Crystal, Symmetry, Case, Theory, Remark, Calculated band gap [eV], experimental value
LiO (dilithium peroxide), "C2/m, no. 12", -2.4% axial strain in the [010] direction, PBE0-1/3, -, 6.60, "unstrained LiO (P63/mmc): optical gap = 3.0 eV (powder, 295 K, UV/Vis diffuse reflectance)"
CsNdSe2, "R-3m, no. 166", -, HSE06, -, 2.59, -
Cu2HgPbS4, "I-42m, no. 121", -, rVV10, -, 0.00, -
TiIr2Ga, "Fm-3m, no. 225", -, PBEsol, -, 0.00, -
W3Ru, "Pm-3n, no. 223", -, HSEsol+SOC, -, 0.00, -
BaPtN, "P4_2/mmc, no. 131", -, MS-B86bl, -, 0.00, -
GaAlPN, "P-4m2, no. 115", -, mBEEF, doubtful: so small a gap may close between the k-points, 0.07, -
ordered W0.5Mo0.5Pt, "I4/mmm, no. 139", -, LDA, -, 0.00, -
Al2BiSbO8, "Cmmm, no. 65", -, r2SCAN, -, 1.11, -
ordered In0.8Ga0.2P0.2As0.8, "R3m, no. 160", -, r2SCAN, -, 0.17, -
TiPt5P, "P4/mmm, no. 123", fixed ScPt5P cell, HSE06, -, 0.00, -
Zr4RuCu, "Cmmm, no. 65", "biaxially strained by +1% in the (100) plane, cell otherwise fixed", HISS, -, 0.00, -
Y2SiMoO8, I-4, -, DD-RSH-CAM, -, 5.14, -
CuBC4N4 (copper(I) tetracyanoborate), "P-43m, no. 215", -, HSE06, -, 4.82, -
CoSi (cobalt monosilicide), "Pnma, no. 62", +2.4% biaxial strain parallel to (001), optB88-vdW, -, 0.00, -
SrLaPSe, "R3m, no. 160", -, DSH, -, 1.83, -
body-centered cubic elemental lithium, -, -1.2% axial strain in the [001] direction, PBEsol, -, 0.00, "unstrained Li (bcc, Im-3m): band gap = 0 eV (a metal, no gap)"
CaSi2, P6/mmm, on the lattice of BaSi2, PBEsol+U, -, 0.00, "unstrained CaSi2 (6-layer polytype, R-3m): band gap = 0 eV (metallic, no gap)"
Ca2HgF6, Immm, -, HSE06, -, 5.09, -
NbNi5, F-43m, at 2 GPa, r2SCAN+rVV10, -, 0.00, -
YCuSnSe2S, "Cc, no. 9", "biaxially strained by +2.4% in the (100) plane, cell otherwise fixed", r2SCAN, -, 1.48, -
Mg3HgSe2Te2, R3m, -, LDA+U, -, 0.39, -
In5NP2As2, "R3m, no. 160", pressurized to 2 GPa, HSEsol, -, 0.00, -
Rb3NbSeTe3, "R3m, no. 160", +2.4% biaxial strain parallel to (0001), evGW0@r2SCAN, -, 3.01, -
Mo2Co2PtNi, P4/mmm, -, HSE06, -, 0.00, -
B19′ NiTi, -, -1% axial strain in the [100] direction, HISS, -, 0.00, "unstrained NiTi (martensite, P21/m): band gap = 0 eV (metallic, no gap)"
WTaNbRu3, "P4mm, no. 99", -, HSE12, -, 0.00, -
chalcopyrite silver aluminium diselenide, -, "uniaxial [100] strain of +2%, laterally clamped", HSE06, -, 2.26, unstrained AgAlSe2 (I-42d): band gap = 2.55 eV
Y2Se3 (diyttrium triselenide), "C2/c, no. 15", fixed Sc2Se3 cell, GW (G₀W₀@r2SCAN), -, 1.48, -
KNaLiVSe4, "I-4, no. 82", -, r2SCAN+D3(BJ), -, 1.18, -
Nb2B3, "Imm2, no. 44", -, HSE06, -, 0.00, -
CrAs2 (chromium diarsenide), "C2/m, no. 12", +4.5% axial strain in the [001] direction, r2SCAN+SOC, -, 0.00, -